Simulation summary

compound; space group; system; theory; remark; result; expt.
perovskite potassium cobalt trifluoride; -; -; revPBE; -; spin moment of cobalt 2.53 μ_B; ordered moment 3.33 μB (powder, for Co, neutron diffraction)
Heusler Rh2MnGe; -; -; BLYP; -; heat of formation -0.32 eV/atom; -
NiAs-type PtSn; -; -; vdW-DF3-opt2; -; "a 4.152 Å; unit-cell edge length c 5.485 Å"; a = 4.1, c = 5.43 Å (NiAs type, composition may deviate from nominal)
trigonal TlAgSe2; P-31m, no. 162; -; GGA-PBEsol; -; "a 10.166 Å; unit-cell edge length c 7.325 Å"; a = 9.7, c = 8.25 Å (298 K)
rhombohedral lithium tetrafluoroberyllate; R-3, no. 148; -; optB86b-vdW; -; heat of formation -3.23 eV/atom; formation enthalpy -2273.6 kJ/mol (phenacite type, 298.15 K, derived from calorimetric enthalpies of mixing)
wurtzite magnesium telluride; P6_3mc, no. 186; -; r²SCAN+rVV10; -; heat of formation -1.03 eV/atom; formation enthalpy -208 kJ/mol, or -1.08 eV/atom (wurtzite (B4), 298 K)
hexagonal Zr5Pb3; P6_3/mcm, no. 193; -; r²SCAN; -; volume per atom 23.6 Å3/atom; volume 23.04 Å³/atom (diffraction)
orthorhombic CeRhAs; Pnma, no. 62; -; RPBE; -; bulk elastic modulus 96 GPa; bulk modulus 70 GPa (250 K, synchrotron powder XRD in a diamond anvil cell to 2.5 GPa)
tetragonal Tl4CdI6; P4/mnc, no. 128; -; revPBE; it relaxed far from the starting structure; calculated Eg^dir 2.56 eV; band gap 2.8 eV (direct)
C14 YOs2; -; using the r²SCAN-relaxed structure; RPA; -; cohesive energy 7.51 eV/atom; -
zinc-blende InAs; F-43m; -; rVV10; without LO-TO splitting; ω_max(Γ) 198 cm-1; highest zone-centre phonon 218.7 cm⁻¹ (zinc blende, 300 K, micro-Raman backscattering)
cubic Laves phase GdPt2; -; -; vdW-DF-cx; -; heat of formation -1.11 eV/atom; formation enthalpy -299.9 kJ/mol (powder, direct synthesis calorimetry)